Calculated properties

formula  symmetry  case  theory  remark  result  measured
In2Al2PAs3  #115  -  r²SCAN  -  elastic Debye temperature 329.0 K  -
HfNi4 intermetallic  #87  on the lattice of TaNi4  HISS  -  density of states within about 0.2 eV of the Fermi level 0.552 states/eV per atom  -
barium silver phosphide (Ba2AgP)  #166  -  PBEsol  -  elastic Debye temperature 162.4 K  -
Ca2AgSn  Fm-3m  -  r²SCAN  -  formation energy -0.6 eV/atom  -
rhombohedral KNbO3  R3m  -  r2SCAN+D3(BJ)  -  computed smallest direct gap 3.578 eV  -
dihafnium nitride  #141  -  HSE06  -  computed band gap 0.0 eV  -
La2Zr2BiPb intermetallic  #74  -  WC  doubtful: it includes the strain energy of another functional's geometry  formation energy -0.5 eV/atom  -
Lu2O3  P-3m1  at 8 GPa  r2SCAN+SOC  -  computed smallest direct gap 4.738 eV  Lu2O3 (Ia-3) at ambient pressure: band gap 5.79 eV (optical spectra)
vanadium oxide (V3O4)  #139  -  r²SCAN  doubtful  magnetic moment 0.3 μB/atom  -
PbSn2ZnS4  Cm  +3% biaxial strain in the (100) plane, other dimensions held  PBEsol  without LO-TO splitting  highest zone-center phonon 303 cm-1  -
GaB2N2As  #156  -  rVV10  -  density of states within about 0.4 eV of the Fermi level 0.191 states/eV per atom  -
cadmium zinc selenide (CdZn3Se4)  #115  -  LDA  -  volume 23 Å³/atom  -
La2Au  R-3m  on the lattice of La2Rh  LDA (VWN)  -  density of states within about 0.2 eV of the Fermi level 1.286 states/eV per atom; mean Fermi velocity 3.049 10⁵ m/s  -
Ga2B4As3Sb3  #156  +2% biaxial strain in the (0001) plane, other dimensions held  M08-SO  -  computed smallest direct gap 2.885 eV  -
Cd4ZnSeTe4  #119  -2.25% biaxial strain in the (001) plane  r2SCAN+SOC  -  computed smallest direct gap 0.800 eV  -
pyrite-type ruthenium ditelluride  -  -  PBEsol  -  Poisson's ratio (Hill average) 0.238; longitudinal speed of sound in a polycrystal 5.200 km/s; transverse speed of sound in a polycrystal 3.047 km/s; elastic Debye temperature 359.9 K  -
scandium titanium tin oxide (Sc2TiSnO7)  #8  -  rigid-ion Morse (force field)  doubtful: it relaxed to a cell whose proportions differ from the given one's by over 8%; without LO-TO splitting  highest zone-center phonon 932 cm-1  -
In5AlP5As  #156  -  PET-OMAD-S (machine-learned potential)  -  formation energy -0.2 eV/atom  -
InGa2BAs4  #160  -  HISS  -  volume 21 Å³/atom  -
Ge3Si2  Imm2  -  r²SCAN  -  computed smallest direct gap 0.575 eV  -
rubidium barium arsenide (RbBaAs)  #194  -  PBEsol  -  volume 33 Å³/atom  -
TiCoSi  P-62m  +1.2% uniaxial strain along [11-20]  PET-MAD-S 1.6 (machine-learned potential)  -  lowest optical phonon at the zone centre (negative if imaginary) 75.53 cm⁻¹  -
GaAl2PN2  P3m1  -  PBEsol  without LO-TO splitting  highest zone-center phonon 652 cm-1  -
ScTlSnBr6  P312  +1.5% uniaxial strain along [1-100], other dimensions held  r²SCAN  -  mean distance to the nearest neighbour 2.777 Å; shortest distance from Sc to its first shell of neighbours 2.667 Å; longest distance from Sc to its first shell of neighbours 2.673 Å  -